Computed values

* N2 Ti3 W1 (Imm2, orthorhombic): PET-OMat-S (machine-learned potential) E_f -1.05 eV/atom
* Al3 Ca1 Ru2 (P4/mmm, tetragonal): rev-vdW-DF2 density of states N(E) averaged over approximately EF ± 0.2 eV 0.585 states/eV per atom
* Ag1 As1 Cu2 Te4 (Pmn2_1, orthorhombic): r²SCAN elastic-constant Debye temperature TD 194.8 K
* Ca1 Cd1 Ga1 Sr1 (F-43m, cubic): GGA-PBEsol bulk modulus K 35 GPa
* TaNi2P2 (P-3m1): GGA-PBEsol resistivity ρ at 300 K 22.2 micro-ohm cm
* Au1 C1 N1 O1 (Cmcm, orthorhombic): PBEsol+D3(BJ) lowest optical phonon frequency at Γ (imaginary shown as negative) 41.32 cm-1
* Cl1 Cu1 S2 (C222_1, orthorhombic): vdW-DF3-opt2 E_f -0.36 eV/atom
* Bi1 Ga1 Mg2 O6 (R3, rhombohedral): GW (G₀W₀@HSE06) theoretical lowest direct band-gap energy E_dir 3.565 eV
* ordered Ga0.6Al0.4N (I-4m2, tetragonal), under 2 GPa: HSE theoretical lowest direct band-gap energy E_dir 3.879 eV [measured: Ga0.6Al0.4N (alloy, wurtzite, P63mc): band gap = 4.22 eV (film, 295 K, optical transmission)]
* ordered Hf0.5Zr1.5Cu (P4mm, tetragonal): GGA-PBEsol E_f -0.14 eV/atom
* Co2 La1 Lu1 Si2 (Imma, orthorhombic): r²SCAN E_f -0.66 eV/atom
* O3 Sr1 Zn2 (Immm, orthorhombic): GGA-PBEsol hole effective mass (harmonic mean over directions) 1.005 mₑ, Hill shear modulus 57.58 GPa, VRH-averaged elastic modulus E 150.8 GPa, ν_VRH 0.309, polycrystalline longitudinal sound velocity 5.869 km s⁻¹